formula; symmetry; functional; atomic volume [A^3/atom]; expt.
Li2GeO3; Cmc21; RPBE; 11.5; volume = 10.66 Å³/atom (diffraction)